Simulation summary

vdW-DF2 gives CS2 (P42/mnm) a mean atomic volume of 27.6 A^3/atom.

HSE06 hybrid DFT predicts that KRbS4Sc2 (P-6m2, no. 187) has a mean atomic volume of 23.7 A^3/atom.

CHGNet 0.3.0+D3(BJ) (machine-learned potential) predicts that La4PtO8 (Cmmm) has a mean atomic volume of 14.2 A^3/atom.

r²SCAN+D3(BJ) predicts that C4Se6 (P21/c, no. 14) (remark: doubtful: it relaxed to a cell whose proportions differ from the given one's by over 8%) has a mean atomic volume of 22.1 A^3/atom.

r²SCAN-L gives NaO7ScV2 (C2, no. 5) a mean atomic volume of 13.6 A^3/atom.

TPSSh predicts that Ag2KSe2Tl (P-3m1, no. 164) has a mean atomic volume of 27.0 A^3/atom.

WC predicts that Ag3Nb5 (C2/m, no. 12) has a mean atomic volume of 17.5 A^3/atom.

MACE-MPA-0 (machine-learned potential) gives TiIn2AlO6 (R3) (-1% biaxial strain in the (0001) plane) a mean atomic volume of 11.1 A^3/atom.

r2SCAN meta-GGA gives TaNb2CN2 (P-3m1) a mean atomic volume of 10.9 A^3/atom.

WC predicts that GaIn5P3Sb3 (Pmm2, no. 25) has a mean atomic volume of 29.3 A^3/atom.

vdW-DF3-opt1 gives CdPd7 (Fm-3m, no. 225) ((110) in-plane biaxial strain of +2.4%) a mean atomic volume of 15.6 A^3/atom.

DFT (PBEsol) predicts that Pd6S (R-3m, no. 166) has a mean atomic volume of 14.5 A^3/atom.

PET-OMat-S+D3(BJ) (machine-learned potential) gives triiodoborane (P63/m, no. 176) (at a pressure of 8 GPa) a mean atomic volume of 26.5 A^3/atom.

r2SCAN meta-GGA gives Mn2NiMoO6 (R3) (at 2 GPa) (remark: doubtful) a mean atomic volume of 10.2 A^3/atom.

MACE-MPA-0 (machine-learned potential) gives Sc2CoAl (P4/mmm) a mean atomic volume of 17.2 A^3/atom.

PET-OMat-S+D3(BJ) (machine-learned potential) gives WSSe (P3m1) (+0.75% biaxial strain in the (0001) plane) a mean atomic volume of 18.9 A^3/atom.

r2SCAN meta-GGA gives Ga4AlInN6 (Cmmm) (-1.6% uniaxial strain along [001]) a mean atomic volume of 9.8 A^3/atom.

DFT (PBEsol) predicts that Ba2CoMg4Pt (Pm, no. 6) has a mean atomic volume of 25.1 A^3/atom.

PET-OMat-S (machine-learned potential) gives LaSi2SrZn2 (C2/c, no. 15) a mean atomic volume of 23.3 A^3/atom.

r2SCAN meta-GGA gives Y4CoCuS2 (Amm2) (+1.5% biaxial strain in the (001) plane) a mean atomic volume of 21.5 A^3/atom.

DFT (PBEsol) predicts that CdO4V2 (Cmcm, no. 63) (remark: not the ground state) has a mean atomic volume of 9.9 A^3/atom. When CdO4V2 (Fd-3m) is measured, the volume is 11.74 Å³/atom (diffraction).

DFT (PBEsol) predicts that C2HfZr (P4/mmm, no. 123) has a mean atomic volume of 12.5 A^3/atom.

vdW-DF2 predicts that Pb4Pd3 (R-3m, no. 166) has a mean atomic volume of 27.5 A^3/atom.

DFT (PBEsol) gives Ru2Rh4CoCu (C222) a mean atomic volume of 12.9 A^3/atom.